Calculated properties

formula  symmetry  system  functional  remark  result  experimental value
ZrPtSi(001)  Pnma  d_slab = 3.8 Å  DFT (r2SCAN)  -  workfunction 3.55 eV  -
Zr8C3N5  Cm  B_{C} center (site 2 of 3), on 1 of 9 sublattice sites  PW91  -  mean density of states in a window of roughly ±0.4 eV centred on EF 0.279 states/eV per atom  -
LaRuSi  P4/nmm  As_{Si} center, on 1 of 8 sublattice sites  DFT (PBEsol)  doubtful: it includes the strain energy of another functional's geometry  ΔE_sub -0.19 eV  -
CaCdF4  R-3m  -  DFT (PBEsol)  -  average volume per atom 13.1 Å3/atom  -
SnGeS4  P2/m  sheet, 3 layers  r2SCAN+rVV10  -  valence band maximum below the vacuum level 6.75 eV  -
TiCo(110)  Pm-3m  d_slab = 16.6 Å  DFT (PBEsol)  -  surface energy per unit area 1.97 J/m2  -
disodium acetylide (NaC)  I41/acd  (110) surface plane, d_slab = 11.8 Å  DFT (PBE)  -  valence band maximum below the vacuum level 4.92 eV  -
InPN2O  Cm  -  SevenNet-l3i5 (machine-learned potential)  -  bulk modulus 101 GPa  -
HfTaTe4  P2/m  two-dimensional crystal, 1 ML  DFT (LDA)  -  mean density of states in a window of roughly ±0.2 eV centred on EF 0.517 states/eV per atom  -
HfPtS4  P2/m  sheet, 1 layer  optB88-vdW  doubtful: the cell's symmetry or starting geometry may have kept it from a lower structure  calculated band gap 0.78 eV  -
Hf2ZrSTeSe4  Cm  -  PET-OMat-S (machine-learned potential)  doubtful: it includes the strain energy of another functional's geometry  formation enthalpy -1.29 eV per atom  -
ZrTi4N5  Immm  (001) surface, 7.6 Å film  MACE-MPA-0 (machine-learned potential)  -  surface energy per unit area 2.43 J/m2  -
Ti2Pt2GeSi(11-20)  R3m  d_slab = 4.2 Å  DFT (r2SCAN)  -  mean distance to the closest neighbouring atom 2.441 Å; film thickness measured between the outermost atomic centers 2.322 Å; shortest interatomic distance 2.391 Å  -
InGaSe2  C2/m  two-dimensional crystal, 1 ML  PBE+D3(BJ)  -  valence band maximum below the vacuum level 5.38 eV  -
Ti3VO8  Cm  -  DFT (r2SCAN)  doubtful: it includes the strain energy of another functional's geometry  formation enthalpy -3.13 eV per atom  -
CuAgIn2Se4  I-4  -  DFT (PBE)  -  average volume per atom 27.1 Å3/atom  -
Li2GeO3  Cmc21  (100) surface, 4.8 Å film  DFT (PBE)  -  calculated band gap 3.76 eV  bulk Li2GeO3 (Cmc21): optical gap = 6.0 eV
RuNiGeSi(001)  P21/m  d_slab = 19.4 Å  optB86b-vdW  doubtful: it includes the strain energy of another functional's geometry  surface energy per unit area 1.77 J/m2  -
aluminum orthotantalate (AlTaO4)  C2/m  -  HSE06@PBE  -  calculated band gap 6.03 eV  -
HfZr2Se6  P-31m  two-dimensional crystal, 2-layer slab  PBE0@PBE  -  calculated direct band gap 2.672 eV  -
rocksalt lead monoselenide(001)  Fm-3m  d_slab = 6.2 Å  SevenNet-l3i5 (machine-learned potential)  -  surface energy per unit area 0.11 J/m2  -
Mn2AlSb  -  (100) surface slab, ~10 Å thick, indexed on the ordered crystal's axes, outermost Sb replaced by Bi  DFT (PBE)  -  mean density of states in a window of roughly ±0.2 eV centred on EF 0.745 states/eV per atom; spin polarization near the Fermi level -47.53 %; largest on-site spin moment 3.340 μ_B  -
gallium monosulfide (GaS)  R-3m  two-dimensional crystal, 2-layer slab  PET-OMat-S+D3(BJ) (machine-learned potential)  -  energy of cleavage 0.30 J/m2  -
cupric selenide (CuSe)  P4/nmm  two-dimensional crystal, 2-layer slab  PBE+D3(BJ)  -  workfunction 5.53 eV  -
alpha-Ti  P63/mmc  (0001) surface, 13.9 Å film  DFT (PBEsol)  -  mean density of states in a window of roughly ±0.2 eV centred on EF 1.498 states/eV per atom  -
OsS2  Pnnm  (100) surface, 13.5 Å film  DFT (PBEsol)  -  calculated band gap 0.00 eV  bulk OsS2 (Pa-3): optical gap = 2.0 eV (298 K)
LaAuAl3  I4mm  Si_{Al} center (4-fold site), on 1 of 15 sublattice sites  revPBE  -  mean density of states in a window of roughly ±0.4 eV centred on EF 0.269 states/eV per atom  -
Pt2GeSi(010)  Pmc21  d_slab = 18.0 Å  DFT (r2SCAN)  -  workfunction 4.67 eV  -
Sn2GeSi5  R3m  neutral V_{Sn} center (site 1 of 2), 32-atom simulation cell, with respect to the elemental phases  DFT (r2SCAN)  -  defect formation enthalpy ΔHf 1.74 eV  -
WMo2ReS8  Pm  two-dimensional crystal, 2-layer slab  PBE+D3(BJ)  -  mean distance to the closest neighbouring atom 2.400 Å; thickness d from the bottommost to the topmost atom 9.207 Å; avg. interlayer spacing 6.025 Å  -
In3AlB2N6  P31m  -  TPSS  -  average volume per atom 11.4 Å3/atom  -
GeHfO3  -  two-dimensional crystal  PBE0@PBE  -  valence band maximum below the vacuum level 6.86 eV  -